Calculated properties

ferroelectric orthorhombic zirconium(IV) oxide (100) (13.3 Å slab) was studied in PET-OMAD-S (machine-learned potential) (remark: doubtful), where its surface energy σ equals 1.37 J m-2. Measurements on ZrO2 (monoclinic, P21/c) find a mean surface energy of 1.9 J/m² (surface enthalpy, derived from calorimetric data). Within HSE06@PBE, a (11-20) film of K2PtC2 (about 10 Å thick (on the ordered crystal's own axes), with Na for the outermost K) is found to have a calculated smallest direct gap of 1.176 eV. Within PET-OMat-S+D3(BJ) (machine-learned potential), InAlSeTe (space group Pm) is found to have a V/N of 29.5 Å³/atom. Within EAM (force field), MoSi2-type CuZr2 (110) (9.0 Å slab) is found to have a surface energy σ of 1.26 J m-2. Within AM05, Cu substituting for Cr in Sr3CrN3 (space group P63/m) (1 in 4) (remark: doubtful: it includes the strain energy of another functional's geometry) is found to have a substitutional energy of 2.98 eV. Within PBE, the (010) surface of MoPAs (space group Cmc21) (11.6 Å film) is found to have an electronic DOS in a window of about ±0.2 eV centered on the Fermi energy of 0.348 states/eV per atom. Within LDA, HfZr2Ni3Al3 (space group Amm2) is found to have an electronic DOS in a window of about ±0.4 eV centered on the Fermi energy of 0.542 states/eV per atom. A free-standing 2D crystal of Sb2S2BrI (space group Pmn21) (1-layer-thick film) was studied in PBE0@PBE (remark: doubtful: the step to a band edge, which was taken from another method's bands, may not hold here), where its calculated E_gap equals 3.26 eV. Within HSE06@PBE, a free-standing 2D crystal of indium(II) telluride (InTe) (space group P63/mmc) (3 ML) is found to have a calculated smallest direct gap of 1.309 eV. Measurements on InTe (P63/mmc) find a band gap of 1.8 eV (film, 2 layers, scanning tunnelling spectroscopy). Within PW91, a (100) slab of LiAl3 (thickness ≈ 10 Å) is found to have a WF of 4.07 eV. Within AM05, CdZnNbVO7 (space group P1) is found to have a directionally averaged hole effective mass (harmonic mean) of 2.829 m₀. Within PBE+D3, the neutral Te vacancy (VTe) (next to 2 Hg and 2 Zn) in HgZn3Se2Te2 (space group Pmm2) (32-atom simulation cell, with respect to the elemental phases) (remark: doubtful: it includes the strain energy of another functional's geometry) is found to have a formation energy E_f of 1.31 eV. Within GLLB-SC, B8As3PSb4 (space group I-4m2) is found to have a calculated E_gap of 1.11 eV. Cr2Tl (100) (space group I4/mmm) (4.5 Å slab) was studied in vdW-DF-cx (remark: doubtful: it includes the strain energy of another functional's geometry), where its surface energy σ equals 1.75 J m-2. Se-site Te (TeSe) (next to 3 In) in InGaSe2 (space group R3m) (substitution level 1/14) was studied in PBEsol+D3 (remark: doubtful: it includes the strain energy of another functional's geometry), where its substitutional energy equals 0.66 eV. Within vdW-DF-C09, Sc3In2N5 (110) (space group I4/mmm) (6.8 Å slab) (remark: doubtful: it includes the strain energy of another functional's geometry) is found to have a surface energy σ of 1.36 J m-2. The (11-20) surface of Cd2Zn2S3Te (space group P3m1) (10.1 Å film) was studied in PBEsol+D3, where its calculated E_gap equals 1.19 eV. Neutral vanadium on the Mg site in MgVPBr (space group P4/mmm) (32-atom simulation cell, with respect to the elemental phases) was studied in PET-OMat-S (machine-learned potential), where its formation energy E_f equals 1.22 eV. Y2Sc2InN5 (110) (space group I4/mmm) (9.5 Å slab) was studied in r2SCAN+rVV10, where its ionization potential (IP) equals 3.63 eV. Pd-site Fe (FePd) (site 1 of 2) in Pd3Li3Al2 (space group Pmm2) (substitution level 1/12) was studied in PBE, where its substitutional energy equals 1.38 eV. Within PBEsol, Sn2SeTe (space group R-3m) is found to have a length of lattice vector a of 4.323 Å, a lattice constant c of 21.07 Å, a theoretical density of 6.486 g cm⁻³, an average distance from each atom to its closest neighbor of 3.019 Å and a shortest interatomic distance of 2.984 Å. Within PBE0@PBE, the (100) surface of ZnO (space group P42/mnm) (5.6 Å film) is found to have an ionization potential (IP) of 7.25 eV. As measured, ZnO (P63mc) has an ionisation energy of 8 eV (approximate). A (11-20) slab of tantalum monophosphide (TaP) (space group P-6m2) (11.6 Å slab) was studied in PBE, where its average distance from each atom to its closest neighbor equals 2.511 Å, its film thickness t from the outermost nuclear positions equals 10.13 Å and its shortest interatomic distance equals 2.470 Å. NaAgH2F4 (010) (space group C2/m) (8.8 Å slab) was studied in SCAN, where its ionization potential (IP) equals 5.96 eV. Li2SbNbO6 (11-20) (space group R-3) (10.4 Å slab) was studied in HSE06@PBE, where its calculated smallest direct gap equals 3.945 eV. Within r²SCAN, Pb2SSe (space group R-3m) is found to have a calculated largest gap near E_F of 0.730 eV and a calculated HOMO-LUMO gap of 0.730 eV. Experiment gives PbS0.5Se0.5 (alloy, Fm-3m) a band gap of 0.33 eV (300 K). Within MACE-MPA-0 (machine-learned potential), a (100) slab of dilithium cyanamide (Li2CN2) (space group I4/mmm) (7.4 Å slab) is found to have a surface energy σ of 0.49 J m-2. AlGaCO (space group Pm) was studied in r2SCAN+D3(BJ), where its electronic DOS in a window of about ±0.4 eV centered on the Fermi energy equals 0.087 states/eV per atom. The neutral N vacancy (VN) (site 1 of 3) in Ga5AlN5P (space group R3) (24-atom simulation cell, with respect to the elemental phases) was studied in MACE-MPA-0 (machine-learned potential), where its formation energy E_f equals 2.26 eV. Within HSE06@PBE, Ge3Si (space group C2/m) is found to have a calculated smallest direct gap of 1.085 eV. Within PBEsol, the neutral Mn vacancy (VMn) in manganese monophosphide (MnP) (space group Pnma) (32-atom host supercell, P-rich regime) is found to have a formation energy E_f of 0.45 eV. A neutral K-on-Na antisite in KNaLi2Se2 (space group P4mm) (24-atom cell, from the pure elements) was studied in AM05 (remark: doubtful: it includes the strain energy of another functional's geometry), where its formation energy E_f equals -0.23 eV.